Calculated properties

Measurements on S (R-3) find a volume of 24.10 Å³/atom (diffraction). Within r2SCANh, rhombohedral S (R-3) is found to have a V/N of 25.6 Å³/atom.

In experiments on GeIr (Pnma), the formation enthalpy is -66.21 kJ/mol, or -0.3431 eV/atom (direct synthesis calorimetry). orthorhombic GeIr (Pnma) was studied in revPBE+D3, where its enthalpy of formation equals -0.35 eV/atom.

Within LDA, monoclinic InKSe2 (C2/c) is found to have an enthalpy of formation of -0.89 eV/atom.

Within BLYP, cubic EuO3Ti is found to have a spin magnetic moment of Eu of 6.64 Bohr magnetons.

Measurements on Bi2Mo2O9 (P21/c) find a static permittivity of 38 (ceramic, at microwave frequency). monoclinic Bi2Mo2O9 (P2_1/c) was studied in PBE, where its total (electronic + ionic) dielectric constant equals 41.2.

When CdEuGeSe4 (Ama2) is measured, a = 10.752, b = 10.627, c = 6.674 Å (293 K, X-ray diffraction, on the paper's own axes). Within LAK, orthorhombic CdEuGeSe4 (Ama2) is found to have a lattice constant a of 10.922 Å, a b-axis lattice constant of 10.872 Å and a c-axis lattice parameter of 6.836 Å.

In experiments on Cu3Sn (Cmcm), the volume is 14.27 Å³/atom (293 K, diffraction). epsilon-Cu3Sn (Cmcm) was studied in revPBE, where its V/N equals 15.0 Å³/atom.

When PrAlO3 (R-3c) is measured, the static permittivity is 25 (approximate). Within r2SCANh, PrAlO3 (R-3c) is found to have a total (electronic + ionic) dielectric constant of 22.8.

Within LAK, kagome Fe3Sn2 (R-3m) is found to have an enthalpy of formation of 0.21 eV/atom.

Measurements on BaO3Ti (Pm-3m) find a volume of 12.86 Å³/atom (diffraction). Within optB88-vdW, cubic BaO3Ti is found to have a V/N of 12.9 Å³/atom.

skutterudite CeP12Ru4 was studied in r2SCAN0, where its spin magnetic moment of Ce equals 0.96 Bohr magnetons.

Within HSEsol, monoclinic Mn3S12Sb4Sm2 (C2/m) is found to have an enthalpy of formation of -1.05 eV/atom.